Simulation summary

Compound; Symmetry; System; Theory; Remark; Result; lab value
Y2CsCAs; #99; (001) plane strained biaxially by +1%; GGA-PBE; -; "strain energy 1.720 meV per atom; mean in-plane normal stress in the tension-positive convention 0.924 GPa"; -
NbLiO3; #62; -; HSE06@PBE; -; calculated band-gap energy 4.47 eV; NbLiO3 (R3c): band gap 4.0 eV (approximate)
Fe2MoB4; #71; -; PET-OMat-S (machine-learned potential); -; volume per atom 8.3 Å³ per atom; volume 8.47 Å³/atom (diffraction)
Al2GaScN4; #6; (001) plane strained biaxially by -0.8%; GGA-PBE; doubtful; hole effective mass m_h* harmonically averaged over directions 1.450 m_0; -